Relaxed structures from a DFT study of Bi on Si's site in ZrSiO4 (I41/amd)

They can include metastable forms and reference structures, such as a clean host or a free molecule. Learned potentials proposed many of the starting structures, and made any amorphous part.

A periodic cell (BiO64Si15Zr16, charge +1), relaxed in r2SCAN with forces of up to 0.36 eV/Å left:
96
Lattice="6.6226 -6.6226 5.988 6.6226 6.6226 5.988 -6.6226 -6.6226 5.988" pbc="T T T"
O -1.214 -1.646 2.658
O 1.21 -1.54 2.663
Si -0.008 -1.635 3.741
Zr 3.517 1.649 3.827
O 3.301 -2.862 4.156
O 3.37 -0.429 4.172
O 0.015 -2.877 4.79
O -0.029 -0.445 4.849
Zr 0.005 -4.966 5.234
Si 3.319 -1.649 5.235
O 4.495 -4.991 5.583
O -4.603 -4.959 5.727
O -2.114 -4.959 5.681
O 2.085 -4.968 5.679
O 4.597 1.654 5.705
O 2.115 1.653 5.816
O 2.099 -1.647 6.304
O 4.538 -1.615 6.299
Si -3.332 -4.973 6.742
Si 3.333 -4.972 6.722
Zr 0.002 -1.677 6.715
Zr 6.615 -1.54 6.66
Zr 6.622 4.908 6.686
O 6.385 -3.608 6.818
Si 3.378 1.654 6.796
O 6.494 -6.266 6.888
O 0.021 -6.181 7.13
O 0.022 -3.754 7.13
O 6.652 0.464 7.179
O 6.65 2.877 7.178
O -3.362 -6.177 7.833
O 3.372 -6.181 7.804
O -3.424 -3.775 7.844
O 3.383 -3.754 7.796
O 3.39 0.433 7.856
O 3.389 2.879 7.852
Zr -3.307 -8.284 8.225
Zr 3.325 -8.271 8.231
Si 0.073 -4.967 8.199
Bi 6.911 -4.866 8.199
Zr 3.318 -1.662 8.229
Si 6.624 1.673 8.258
O -1.22 -8.209 8.614
O 1.232 -8.215 8.615
O 7.816 -1.814 8.63
O -1.226 -1.725 8.624
O 1.227 -1.705 8.621
O 5.404 -1.655 8.646
O -1.141 -4.959 9.276
O 1.276 -4.962 9.275
O 5.407 1.661 9.325
O 7.837 1.661 9.327
O 5.415 -4.966 9.513
Si 0.006 -8.228 9.671
Zr 3.334 -4.967 9.748
Si 0.003 -1.696 9.68
Si 6.612 -1.678 9.726
Zr 3.324 1.658 9.747
Zr 9.906 1.653 9.735
O 8.062 -5.058 9.753
O 9.906 -0.461 10.134
O 3.286 -9.501 10.163
O 3.32 -7.054 10.159
O 3.315 -2.877 10.151
O 9.978 -2.895 10.163
O 3.288 -0.429 10.169
O 0.004 -9.474 10.68
O -0.005 -0.456 10.701
O 0.01 -7.017 10.766
O 0.012 -2.898 10.778
O 6.62 -2.889 10.812
O 6.647 -0.441 10.773
Zr -0.06 -11.597 11.064
Si 3.304 -8.277 11.225
Zr 0.065 -4.949 11.219
Si 3.307 -1.659 11.225
Si 9.941 -1.668 11.222
Zr 6.604 -4.981 11.387
O 2.094 -4.964 11.655
O 4.522 -4.971 11.722
O 2.077 -8.261 12.29
O 4.515 -8.307 12.306
O 2.085 -1.671 12.295
O 8.725 -1.67 12.293
O 11.163 -1.675 12.284
O 4.529 -1.648 12.292
Zr 6.628 -1.639 12.7
Si 3.288 -4.969 12.755
O 6.614 -6.21 13.186
O 6.619 -3.728 13.182
O 3.258 -6.196 13.812
O 3.269 -3.746 13.816
Zr 3.316 -8.277 14.216
Si 6.629 -4.967 14.216
O 5.382 -4.972 15.244
O 7.855 -4.97 15.268

A periodic cell (BiO64Si15Zr16, charge -1), relaxed in r2SCAN with forces of up to 0.30 eV/Å left:
96
Lattice="6.6226 -6.6226 5.988 6.6226 6.6226 5.988 -6.6226 -6.6226 5.988" pbc="T T T"
O 0.402 0.093 0.472
O -1.187 -1.672 2.647
O 1.225 -1.63 2.694
Si 0.005 -1.66 3.76
Zr 3.26 1.667 3.784
O 3.304 -2.867 4.194
O 3.346 -0.433 4.161
O 0.009 -2.873 4.819
O -0.064 -0.401 4.783
Si 3.32 -1.637 5.248
Zr 0.007 -4.978 5.251
O -4.467 -4.833 5.585
O -2.067 -4.97 5.7
O 2.107 -5.001 5.696
O 4.549 -4.996 5.67
O 4.542 1.648 5.681
O 2.096 1.653 5.767
O 2.081 -1.598 6.287
O 4.529 -1.65 6.328
Si -3.327 -4.953 6.732
Zr 6.619 -1.79 6.735
Zr -0.013 -1.658 6.722
Zr 6.673 4.798 6.732
Si 3.337 -4.945 6.753
Si 3.342 1.659 6.777
O 6.615 -3.825 7.01
O 0.02 -3.766 7.121
O 0.011 -6.179 7.172
O 6.613 0.337 7.194
O 6.635 2.754 7.173
O -3.393 -6.195 7.779
O -3.339 -3.758 7.828
O 3.3 -3.713 7.794
O 3.391 2.902 7.818
O 3.446 -6.137 7.869
O 3.353 0.444 7.851
Zr -3.292 -8.287 8.235
Zr 3.323 -8.261 8.245
Si -0.012 -4.947 8.234
Zr 3.299 -1.654 8.247
Bi 6.316 -5.495 8.252
Si 6.63 1.547 8.258
O -1.208 -8.249 8.642
O -1.251 -1.887 8.559
O 1.211 -1.761 8.574
O 1.238 -8.233 8.656
O 5.39 -1.701 8.713
O 7.837 -1.715 8.661
O -1.236 -4.957 9.295
O 1.196 -4.939 9.314
O 5.414 1.63 9.331
O 7.842 1.622 9.339
O 7.882 -4.901 9.52
Si -0.036 -1.669 9.615
Si 0.008 -8.25 9.717
O 5.219 -4.435 9.723
Si 6.636 -1.671 9.748
Zr 3.329 1.684 9.744
Zr 9.948 1.651 9.762
Zr 3.285 -4.902 9.859
O 3.355 -9.458 10.133
O 3.318 -7.03 10.165
O 9.947 -2.876 10.198
O 3.192 -2.823 10.158
O 3.26 -0.406 10.201
O 9.965 -0.449 10.154
O -0.165 -0.219 10.188
O 0.013 -9.471 10.76
O -0.005 -7.042 10.793
O 0.012 -2.795 10.803
O 6.636 -0.415 10.79
O 6.755 -2.795 10.908
Zr 0.053 -11.615 11.099
Si 3.308 -8.258 11.226
Zr -0.026 -5.009 11.221
Si 3.304 -1.644 11.249
Si 9.974 -1.643 11.245
Zr 6.596 -4.871 11.319
O 2.045 -4.973 11.704
O 4.49 -5.016 11.828
O 2.087 -8.285 12.29
O 4.521 -8.263 12.29
O 4.558 -1.644 12.283
O 8.771 -1.586 12.34
O 11.202 -1.637 12.302
O 2.143 -1.808 12.354
Zr 6.649 -1.627 12.723
Si 3.239 -4.985 12.813
O 6.595 -6.195 13.188
O 6.637 -3.716 13.156
O 3.23 -6.212 13.864
O 3.224 -3.756 13.865
Zr 3.302 -8.306 14.223
Si 6.608 -4.95 14.222
O 7.883 -4.852 15.219
O 5.357 -4.777 15.23

A periodic cell (BiO64Si15Zr16, atomic moments summing to 0.9 μB), relaxed in r2SCAN with forces of up to 0.19 eV/Å left:
96
Lattice="6.6226 -6.6226 5.988 6.6226 6.6226 5.988 -6.6226 -6.6226 5.988" pbc="T T T"
O 0.532 0.232 0.744
O -1.174 -1.548 2.611
O 1.242 -1.664 2.678
Si 0.016 -1.642 3.729
Zr 3.25 1.654 3.759
O 3.341 -2.884 4.194
O 3.326 -0.44 4.157
O -0.016 -2.856 4.8
O -0.057 -0.388 4.768
Zr 0.005 -4.961 5.238
Si 3.32 -1.648 5.241
O -4.459 -4.851 5.573
O -2.063 -4.961 5.686
O 2.111 -4.987 5.682
O 4.576 -5.023 5.706
O 4.526 1.646 5.668
O 2.093 1.664 5.742
O 2.081 -1.624 6.286
O 4.53 -1.644 6.323
Zr 6.662 4.847 6.621
Si -3.317 -4.954 6.726
Si 3.327 -4.951 6.749
Zr -0.012 -1.65 6.71
Zr 6.622 -1.719 6.722
Si 3.332 1.659 6.765
O 6.635 -3.766 6.978
O 0.001 -6.171 7.146
O 0 -3.744 7.144
O 6.608 0.395 7.183
O 6.615 2.826 7.166
O -3.36 -6.193 7.775
O -3.344 -3.756 7.82
O 3.301 -3.727 7.803
O 3.347 0.442 7.835
O 3.365 2.893 7.817
O 3.426 -6.14 7.869
Zr -3.307 -8.283 8.228
Zr 3.325 -8.268 8.236
Bi 6.242 -5.353 8.235
Si -0.04 -4.957 8.223
Zr 3.309 -1.65 8.236
Si 6.633 1.614 8.246
O -1.213 -8.244 8.634
O -1.239 -1.746 8.603
O 1.21 -1.698 8.6
O 7.834 -1.692 8.649
O 1.239 -8.224 8.65
O 5.398 -1.705 8.694
O -1.259 -4.984 9.286
O 1.174 -4.977 9.3
O 5.418 1.658 9.32
O 7.847 1.656 9.325
O 7.827 -4.952 9.491
Si 0.004 -8.258 9.703
O 5.203 -4.43 9.733
Si -0.015 -1.72 9.656
Si 6.637 -1.662 9.744
Zr 3.348 1.674 9.735
Zr 9.938 1.643 9.755
Zr 3.196 -4.93 9.851
O 3.367 -9.458 10.123
O 3.203 -2.844 10.149
O 3.317 -7.03 10.167
O 9.929 -2.88 10.177
O 3.305 -0.417 10.176
O 9.945 -0.446 10.156
O 0.009 -9.499 10.726
O -0.052 -0.476 10.654
O -0.009 -7.066 10.801
O 0.003 -2.928 10.754
O 6.631 -0.407 10.782
O 6.741 -2.804 10.897
Zr 0.074 -11.594 11.119
Si 3.315 -8.262 11.223
Zr -0.051 -5.021 11.227
Si 3.318 -1.651 11.228
Si 9.95 -1.652 11.233
Zr 6.619 -4.893 11.339
O 2.04 -4.964 11.702
O 4.496 -5.022 11.803
O 2.086 -8.285 12.278
O 4.522 -8.267 12.299
O 2.123 -1.765 12.306
O 4.553 -1.663 12.279
O 11.183 -1.65 12.288
O 8.756 -1.599 12.335
Zr 6.641 -1.619 12.721
Si 3.25 -4.983 12.799
O 6.622 -6.194 13.165
O 6.628 -3.722 13.193
O 3.22 -6.207 13.852
O 3.271 -3.758 13.855
Zr 3.294 -8.296 14.22
Si 6.62 -4.972 14.223
O 5.395 -4.972 15.279
O 7.868 -4.963 15.253

A periodic cell (BiO64Si15Zr16, charge +1), relaxed in r2SCAN with forces of up to 0.28 eV/Å left:
96
Lattice="6.6226 -6.6226 5.988 6.6226 6.6226 5.988 -6.6226 -6.6226 5.988" pbc="T T T"
O -1.228 -1.617 2.654
O 1.192 -1.556 2.662
Si -0.023 -1.632 3.741
Zr 3.454 1.653 3.815
O 3.289 -2.861 4.156
O 3.348 -0.426 4.169
O -0.008 -2.876 4.785
O -0.046 -0.445 4.854
Zr -0.013 -4.963 5.23
Si 3.302 -1.646 5.233
O 4.497 -4.981 5.603
O -4.584 -4.966 5.672
O -2.118 -4.953 5.682
O 2.072 -4.963 5.675
O 4.567 1.664 5.696
O 2.098 1.657 5.799
O 2.082 -1.649 6.303
O 4.522 -1.615 6.296
Si -3.35 -4.972 6.732
Si 3.316 -4.969 6.721
Zr -0.018 -1.676 6.709
Zr 6.599 -1.514 6.655
Zr 6.605 4.919 6.686
O 6.47 -3.584 6.771
Si 3.353 1.658 6.79
O 6.543 -6.252 6.881
O -0.004 -6.178 7.127
O -0.001 -3.751 7.127
O 6.619 0.479 7.176
O 6.624 2.89 7.176
O -3.37 -6.177 7.82
O 3.344 -6.178 7.804
O -3.455 -3.771 7.83
O 3.372 -3.755 7.8
O 3.372 0.435 7.849
O 3.367 2.883 7.846
Zr -3.33 -8.277 8.223
Zr 3.305 -8.27 8.228
Si 0.024 -4.964 8.195
Bi 6.793 -4.828 8.22
Zr 3.298 -1.657 8.223
Si 6.606 1.687 8.256
O -1.239 -8.202 8.603
O 1.211 -8.204 8.609
O 7.802 -1.772 8.624
O -1.245 -1.722 8.62
O 1.206 -1.705 8.617
O 5.391 -1.684 8.636
O 1.228 -4.956 9.274
O -1.187 -4.95 9.272
O 5.39 1.669 9.323
O 7.819 1.664 9.324
O 5.343 -4.987 9.55
Si -0.016 -8.219 9.663
O 8.004 -5.099 9.709
Si -0.017 -1.691 9.677
Si 6.599 -1.674 9.72
Zr 3.309 1.661 9.748
Zr 9.89 1.658 9.737
Zr 3.266 -4.966 9.759
O 3.282 -2.878 10.148
O 9.898 -0.453 10.136
O 3.277 -9.492 10.154
O 3.291 -7.049 10.155
O 9.946 -2.889 10.155
O 3.286 -0.435 10.156
O -0.02 -9.471 10.661
O -0.023 -0.451 10.696
O -0.017 -7.007 10.759
O -0.01 -2.891 10.777
O 6.613 -2.901 10.789
O 6.617 -0.442 10.772
Zr -0.047 -11.595 11.052
Si 3.285 -8.271 11.22
Zr 0.02 -4.936 11.217
Si 3.289 -1.659 11.22
Si 9.921 -1.663 11.218
Zr 6.592 -4.987 11.391
O 2.061 -4.962 11.659
O 4.497 -4.968 11.735
O 4.495 -8.302 12.303
O 2.057 -8.244 12.281
O 2.068 -1.665 12.289
O 4.512 -1.66 12.284
O 8.705 -1.666 12.289
O 11.145 -1.669 12.281
Zr 6.61 -1.636 12.693
Si 3.26 -4.965 12.759
O 6.595 -6.207 13.185
O 6.6 -3.726 13.175
O 3.233 -6.192 13.816
O 3.241 -3.742 13.818
Zr 3.293 -8.276 14.211
Si 6.607 -4.963 14.212
O 5.363 -4.968 15.242
O 7.841 -4.967 15.253

A periodic cell (BiO64Si15Zr16, charge -1), relaxed in r2SCAN with forces of up to 0.32 eV/Å left:
96
Lattice="6.6226 -6.6226 5.988 6.6226 6.6226 5.988 -6.6226 -6.6226 5.988" pbc="T T T"
O 0.585 0.223 0.712
O -1.189 -1.605 2.623
O 1.236 -1.662 2.711
Si -0.003 -1.653 3.744
Zr 3.188 1.644 3.772
O 3.33 -2.889 4.217
O 3.313 -0.449 4.174
O -0.029 -2.864 4.821
O -0.094 -0.408 4.793
Zr -0.015 -4.963 5.26
Si 3.303 -1.652 5.263
O -4.455 -4.812 5.578
O 4.545 -5.051 5.731
O -2.074 -4.957 5.712
O 2.089 -4.977 5.697
O 4.5 1.641 5.685
O 2.065 1.658 5.754
O 2.062 -1.63 6.302
O 4.509 -1.643 6.348
Zr 6.669 4.906 6.616
Si -3.336 -4.961 6.744
Zr 6.603 -1.757 6.745
Zr -0.037 -1.648 6.722
Si 3.296 -4.959 6.776
Si 3.304 1.654 6.777
O 6.603 -3.777 7.009
O -0.007 -6.174 7.175
O -0.008 -3.749 7.166
O 6.59 0.393 7.202
O 6.608 2.833 7.175
O -3.361 -6.211 7.781
O -3.38 -3.768 7.842
O 3.302 -3.724 7.816
O 3.333 2.888 7.831
O 3.329 -6.148 7.894
O 3.321 0.438 7.85
Zr -3.321 -8.297 8.242
Zr 3.313 -8.266 8.257
Bi 6.126 -5.414 8.254
Si -0.049 -4.959 8.256
Zr 3.284 -1.654 8.261
Si 6.616 1.623 8.255
O -1.272 -1.78 8.607
O 1.18 -1.691 8.606
O -1.231 -8.251 8.654
O 1.221 -8.244 8.675
O 5.369 -1.7 8.733
O 7.811 -1.696 8.663
O -1.284 -4.984 9.303
O 1.163 -4.967 9.335
O 5.399 1.662 9.333
O 7.826 1.663 9.345
O 7.789 -4.988 9.495
Si -0.014 -8.269 9.728
Si -0.049 -1.735 9.66
Zr 3.33 1.681 9.746
O 5.175 -4.335 9.837
Si 6.622 -1.664 9.766
Zr 9.927 1.636 9.781
Zr 3.236 -4.91 9.902
O 3.353 -9.459 10.138
O 3.311 -7.035 10.182
O 9.908 -2.888 10.199
O 3.123 -2.82 10.155
O 9.917 -0.457 10.178
O 3.285 -0.404 10.212
O -0.124 -0.484 10.635
O -0.014 -9.51 10.748
O -0.03 -7.074 10.821
O -0.011 -2.928 10.769
O 6.612 -0.401 10.797
O 6.796 -2.782 10.931
Zr 0.077 -11.632 11.172
Si 3.296 -8.265 11.238
Zr -0.07 -5.02 11.245
Si 3.303 -1.653 11.248
Zr 6.565 -4.878 11.326
Si 9.935 -1.66 11.256
O 2.023 -4.961 11.73
O 4.464 -5.118 11.863
O 2.066 -8.287 12.292
O 4.495 -8.283 12.321
O 2.134 -1.808 12.344
O 4.557 -1.683 12.275
O 11.167 -1.644 12.309
O 8.748 -1.598 12.363
Zr 6.639 -1.621 12.748
Si 3.217 -5.01 12.839
O 6.602 -6.205 13.187
O 6.592 -3.728 13.211
O 3.161 -6.226 13.897
O 3.27 -3.775 13.883
Zr 3.264 -8.312 14.24
Si 6.595 -4.981 14.242
O 5.373 -4.983 15.3
O 7.846 -4.972 15.272

A periodic cell (BiO64Si15Zr16, charge +1), relaxed in r2SCAN with forces of up to 0.19 eV/Å left:
96
Lattice="6.6226 -6.6226 5.988 6.6226 6.6226 5.988 -6.6226 -6.6226 5.988" pbc="T T T"
O 0.291 0.24 0.799
O -1.185 -1.449 2.643
O 1.214 -1.669 2.685
Si 0.003 -1.635 3.758
Zr 3.283 1.652 3.783
O 3.315 -2.887 4.209
O 3.305 -0.441 4.182
O -0.05 -2.864 4.808
O -0.038 -0.393 4.81
Zr -0.021 -4.975 5.259
Si 3.299 -1.654 5.262
O -4.515 -4.908 5.617
O -2.101 -4.97 5.705
O 2.09 -5.004 5.712
O 4.559 -4.99 5.708
O 4.514 1.643 5.691
O 2.082 1.667 5.76
O 2.064 -1.639 6.311
O 4.514 -1.649 6.339
Si -3.348 -4.962 6.749
Zr -0.027 -1.67 6.735
Zr 6.605 -1.673 6.738
Zr 6.629 4.794 6.662
Si 3.319 -4.95 6.761
Si 3.32 1.658 6.79
O 6.606 -3.754 6.979
O -0.035 -6.181 7.158
O -0.027 -3.754 7.16
O 6.588 0.394 7.201
O 6.574 2.817 7.204
O -3.406 -6.19 7.813
O -3.368 -3.76 7.84
O 3.283 -3.74 7.836
O 3.357 2.889 7.846
O 3.506 -6.138 7.877
O 3.327 0.439 7.855
Si -0.069 -4.969 8.231
Zr -3.323 -8.283 8.252
Zr 3.302 -8.277 8.257
Bi 6.306 -5.268 8.253
Zr 3.295 -1.654 8.252
Si 6.607 1.6 8.278
O -1.249 -1.733 8.636
O 1.201 -1.717 8.628
O -1.23 -8.249 8.653
O 1.221 -8.218 8.663
O 5.387 -1.736 8.697
O 7.817 -1.697 8.669
O -1.276 -4.988 9.306
O 1.149 -5.002 9.303
O 5.394 1.633 9.349
O 7.822 1.641 9.348
O 7.823 -4.974 9.531
Si -0.01 -8.255 9.718
O 5.194 -4.656 9.721
Si -0.02 -1.72 9.688
Zr 3.127 -4.948 9.849
Si 6.615 -1.678 9.76
Zr 9.904 1.643 9.772
Zr 3.327 1.66 9.765
O 3.349 -9.466 10.148
O 3.27 -7.034 10.187
O 3.231 -2.873 10.182
O 9.905 -2.886 10.192
O 3.292 -0.438 10.181
O 9.94 -0.448 10.177
O -0.004 -9.493 10.747
O -0.028 -0.475 10.697
O -0.027 -7.062 10.818
O -0.014 -2.938 10.777
O 6.607 -0.431 10.804
O 6.672 -2.846 10.892
Zr 0.029 -11.579 11.102
Si 3.294 -8.267 11.246
Zr -0.072 -5.024 11.246
Si 3.295 -1.659 11.249
Si 9.931 -1.659 11.251
Zr 6.617 -4.925 11.398
O 2.014 -4.966 11.72
O 4.478 -4.982 11.8
O 2.066 -8.292 12.303
O 4.506 -8.259 12.32
O 2.079 -1.722 12.313
O 4.517 -1.662 12.315
O 11.164 -1.684 12.31
O 8.734 -1.603 12.35
Zr 6.612 -1.626 12.731
Si 3.234 -4.974 12.808
O 6.606 -6.201 13.194
O 6.615 -3.726 13.214
O 3.22 -6.202 13.86
O 3.236 -3.753 13.869
Zr 3.28 -8.295 14.241
Si 6.603 -4.973 14.243
O 5.375 -4.971 15.292
O 7.849 -4.96 15.272

A periodic cell (BiO168Si41Zr42, charge -1), relaxed in r2SCAN:
252
Lattice="-13.2452 0 5.988 -6.6226 -13.2452 0 3.3113 3.3113 14.9701" pbc="T T T"
O -4.526 -8.279 0.311
Si -3.303 -4.965 0.75
O -6.615 -10.394 1.001
O -3.306 -6.183 1.824
O -3.296 -3.74 1.818
O -9.909 -12.788 1.877
Bi -7.095 -12.031 2.241
Si -6.618 -4.983 2.242
Zr -3.303 -1.649 2.248
O -1.194 -1.618 2.617
O -7.849 -8.322 2.717
O -5.408 -8.28 2.664
O -5.392 -1.653 2.674
O -12.054 -11.572 3.342
O -7.838 -4.96 3.315
O -5.396 -4.957 3.314
O -5.451 -11.579 3.485
Zr -9.925 -4.969 3.732
Zr -3.309 -4.964 3.741
Si -6.616 -1.647 3.743
O -8.059 -10.983 3.829
Si -6.607 -8.272 3.762
Zr -9.99 -11.541 3.912
O -9.874 -2.882 4.119
O -10.135 -9.447 4.213
O -9.92 -7.034 4.189
O -3.319 -7.048 4.173
O -3.289 -2.866 4.168
O -3.291 -0.429 4.187
O -13.254 -9.502 4.824
O -13.245 -7.074 4.817
O -6.636 -7.014 4.8
O -6.616 -2.866 4.812
O -6.615 -0.428 4.815
O -0.072 -0.407 4.784
O -6.467 -9.397 4.929
Zr -13.238 -5.005 5.238
Zr -6.623 -4.952 5.235
Si -9.897 -1.685 5.215
Zr -13.28 -11.59 5.255
Zr -6.673 -11.497 5.33
Si -9.973 -8.242 5.271
Si -3.305 -1.652 5.252
O -17.699 -11.435 5.552
O -15.323 -11.599 5.687
O -11.211 -11.583 5.74
O -11.146 -4.97 5.664
O -4.529 -4.955 5.663
O -2.089 -4.959 5.663
O -8.71 -4.948 5.668
O -8.771 -11.73 5.882
O -15.34 -8.281 6.313
O -8.73 -8.303 6.316
O -11.101 -1.847 6.273
O -4.533 -1.653 6.316
O -2.103 -1.658 6.343
O -8.687 -1.639 6.296
O -11.171 -8.222 6.365
O -4.51 -8.229 6.35
Zr -13.194 -1.706 6.584
O -19.279 -13.018 6.673
Si -16.581 -11.569 6.725
Si -9.928 -4.963 6.74
Si -3.31 -4.962 6.734
Zr -6.618 -1.647 6.745
Zr -13.259 -8.292 6.756
Zr -6.619 -8.242 6.751
Si -10.022 -11.62 6.851
O -13.228 -3.784 7.141
O -13.272 -10.37 7.185
O -6.67 -10.345 7.215
O -13.251 -6.211 7.171
O -6.629 -6.166 7.16
O -6.624 -3.734 7.167
O -6.636 0.434 7.185
O -0.006 0.432 7.194
O -16.588 -10.368 7.818
O -9.926 -6.185 7.814
O -3.3 -6.179 7.807
O -9.911 -3.757 7.827
O -3.318 -3.747 7.811
O -9.996 0.433 7.769
O -10.012 -10.372 7.881
O -3.456 0.417 7.921
Zr -16.574 -8.284 8.235
Zr -3.313 -8.276 8.23
Si -13.24 -4.981 8.231
Si -6.623 -4.952 8.238
Zr -9.944 -1.651 8.217
Si -13.292 -11.592 8.259
Zr -9.946 -8.276 8.26
Zr -3.324 -1.664 8.263
Si -0.04 1.655 8.255
O -14.48 -8.279 8.671
O -12.037 -8.281 8.684
O -7.856 -8.26 8.672
O -5.411 -8.263 8.668
O -12.011 -1.653 8.655
O -7.854 -1.657 8.661
O -5.415 -1.673 8.673
O -1.229 -1.655 8.665
O -14.514 -11.597 9.316
O -12.077 -11.579 9.345
O -14.46 -4.964 9.304
O -12.023 -4.973 9.308
O -7.837 -4.965 9.315
O -5.401 -4.966 9.303
O -1.26 1.638 9.325
O 1.194 1.664 9.299
Zr -16.669 -11.584 9.75
Si -13.262 -8.278 9.745
Si -6.632 -8.275 9.738
Zr -9.928 -4.961 9.732
Zr -3.307 -4.968 9.72
Si -13.24 -1.65 9.714
Si -6.639 -1.662 9.737
Si -0.005 -1.658 9.729
Zr -3.359 1.651 9.787
O -3.31 -7.063 10.136
O -9.94 -0.434 10.148
O -16.573 -9.485 10.17
O -9.934 -9.494 10.189
O -9.935 -7.054 10.168
O -9.936 -2.877 10.159
O -3.313 -2.878 10.159
O -3.315 -0.445 10.199
O -13.26 -9.492 10.821
O -6.634 -9.502 10.801
O -13.254 -7.053 10.811
O -6.631 -7.059 10.814
O -13.256 -2.864 10.791
O -6.637 -2.882 10.809
O -6.633 -0.446 10.812
O -0.017 -0.443 10.806
Si -16.56 -8.265 11.236
Si -9.929 -8.269 11.247
Si -3.325 -8.288 11.199
Zr -13.243 -4.96 11.225
Zr -6.617 -4.973 11.234
Si -9.942 -1.649 11.221
Zr -0.024 1.647 11.219
Zr -6.666 1.653 11.227
Si -3.314 -1.673 11.25
O -4.527 -4.95 11.63
O -2.085 -4.944 11.625
O -17.795 -11.573 11.719
O -15.351 -11.594 11.663
O -11.153 -4.967 11.653
O -8.711 -4.974 11.657
O -2.111 1.646 11.674
O -4.553 1.652 11.678
O -15.331 -8.274 12.3
O -11.15 -8.27 12.315
O -8.708 -8.272 12.319
O -4.545 -8.261 12.265
O -8.726 -1.656 12.301
O -4.537 -1.678 12.314
O -2.091 -1.679 12.317
O -11.168 -1.642 12.289
Zr -13.246 -8.278 12.729
Zr -6.608 -8.288 12.735
Si -9.933 -4.973 12.724
Si -3.304 -4.954 12.701
Zr -6.628 -1.664 12.727
Zr 0.001 -1.657 12.726
Zr -13.26 -1.634 12.718
Si -3.329 1.645 12.746
Si -9.934 1.658 12.74
O -6.631 -10.38 13.128
O -13.239 -6.18 13.146
O -6.621 -3.761 13.15
O -13.242 -3.737 13.14
O -13.247 -10.371 13.152
O -6.606 -6.199 13.165
O -6.63 0.427 13.151
O -0.001 0.432 13.155
O -3.295 -6.192 13.725
O -16.542 -10.368 13.809
O -9.94 -10.375 13.812
O -9.932 -6.191 13.799
O -9.937 -3.751 13.791
O -3.31 -3.753 13.79
O -9.926 0.432 13.808
O -3.317 0.425 13.813
Zr -3.232 -8.315 14.133
Zr -9.931 -8.281 14.233
Si -13.24 -4.957 14.213
Si -6.616 -4.974 14.232
Zr -9.941 -1.667 14.216
Zr -3.311 -1.683 14.242
Si -6.619 1.65 14.217
Si 0.003 1.661 14.217
O -14.464 -8.279 14.643
O -12.023 -8.282 14.647
O -12.032 -1.658 14.643
O -7.845 -1.682 14.641
O -5.408 -1.667 14.645
O -7.835 -8.286 14.663
O -5.38 -8.349 14.682
O -1.212 -1.65 14.652
O -14.461 -4.958 15.281
O -12.022 -4.962 15.288
O -7.843 -4.971 15.295
O -5.402 -4.964 15.306
O -5.399 1.649 15.292
O -7.838 1.652 15.284
O -1.212 1.672 15.299
O 1.226 1.679 15.28
Si -13.245 -8.283 15.714
Si -6.623 -8.275 15.741
Zr -3.31 -5.057 15.7
Zr -9.929 -4.971 15.718
Si -6.626 -1.674 15.715
Zr -9.944 1.632 15.689
Zr -3.307 1.647 15.726
O -16.58 -9.517 16.133
O -9.939 -7.063 16.146
O -9.94 -2.892 16.133
O -3.313 -2.889 16.145
O -9.926 -0.469 16.122
O -3.306 -0.441 16.149
O -9.926 -9.5 16.153
O -13.242 -9.506 16.78
O -13.243 -7.058 16.778
O -6.611 -7.046 16.8
O -13.243 -2.877 16.788
O -6.62 -2.886 16.795
O -6.626 -0.446 16.773
Si -9.939 -8.279 17.224
Zr -13.239 -4.962 17.207
Zr -6.62 -4.979 17.239
Si -9.932 -1.677 17.208
Zr -6.623 1.648 17.198
O -11.151 -4.972 17.637
O -8.725 -4.954 17.629
O -11.18 1.524 17.551
O -8.72 1.586 17.583
O -4.521 1.668 17.635
O -15.327 -8.294 18.229
O -11.167 -8.283 18.285
O -11.153 -1.678 18.279
O -8.71 -1.681 18.278
Si -9.967 1.575 18.616
Zr -13.234 -8.266 18.698
Si -9.934 -4.979 18.712
O -13.208 -6.161 19.102
O -13.243 -3.737 19.137
O -6.65 2.868 19.138
O -10.065 2.83 19.58
O -9.93 0.381 19.723
Si -13.241 -4.964 20.201
O -12.019 -1.662 20.633
